First-principles data

Crystal; Space group; lab value; Method; Result
lutetium lithium fluoride (LiLuF4); I4_1/a; -; r2SCAN0; formation enthalpy -4.12 eV/atom
DyCo4B; P6/mmm; -; r²SCAN; "volumetric mass density 9.27 g/cm^3; energy above the lowest-energy combination of other phases 47 meV/atom; total density of states (TDOS) at EF 0.56 per eV per atom"
RbSmS2; R-3m; -; r²SCAN; compression modulus 44 GPa
TlScSe2(0001) surface; R-3m; -; r2SCAN+rVV10; ionisation energy 3.97 eV
K3I2Br; P-3m1; -; r2SCAN, averaged at 300 K, over all directions; average effective mass of holes 2.80 m₀
double perovskite Ba2NiMoO6; Fm-3m; -; Meep, on r2SCAN+U with the gap of HSE06; "extinction ratio of the wire-grid polarizer at 193 nm 3.6 dB; TM transmittance of the wire grid at 193 nm 52 %"
Ca3Rh2Bi3; Cmcm; -; r²SCAN; formation enthalpy -0.71 eV/atom
Zr2NiAl3; R-3m; -; PBEsol; average volume per atom 16.3 Å³/atom
LaNb2Ge2(103) surface; I4/mmm; -; r²SCAN; surface energy γ 1.50 J/m^2
Sr2CrO3Cl; P4/nmm; -; r2SCAN+U; compression modulus 76 GPa
MnZrO3; R3c; -; r2SCAN+U; "maximum atomic magnetic moment μ_max 4.17 μB; μ_0M_s 0.00 T; FM stabilisation energy against the most favourable competing order -28 meV per magnetic atom"
Mg3Ir2P2; C2/m; -; r²SCAN; average volume per atom 16.3 Å³/atom
La4Zn2O(001) surface; I4/mmm; -; r²SCAN; surface energy γ 0.76 J/m^2
Li5Ba3Cd2; P4/mbm; -; r²SCAN; net spin moment 0.00 Bohr magnetons per atom
Ba10Sb4O3; I4/mmm; -; r²SCAN; average volume per atom 33.6 Å³/atom
chalcopyrite zinc silicon diarsenide; I-42d; thermal conductivity = 14 W/(m K) (300 K); Boltzmann equation in r2SCAN; "off-diagonal fraction κOD/κL at 300 K (BTE, r2SCAN) 0.71 %; anisotropy factor κ_lat(max)/κ_lat(min) at T = 300 K from the BTE with the r2SCAN meta-GGA 1.09; smallest eigenvalue of the κL tensor at 300 K (r2SCAN-BTE) 20.84 W m-1 K-1; average frequency-normalised phonon linewidth at 300 K (Boltzmann transport, r2SCAN) 0.46 %; mean κ_lat at T = 300 K obtained by solving the phonon Boltzmann equation with r2SCAN force constants 22.06 W m-1 K-1"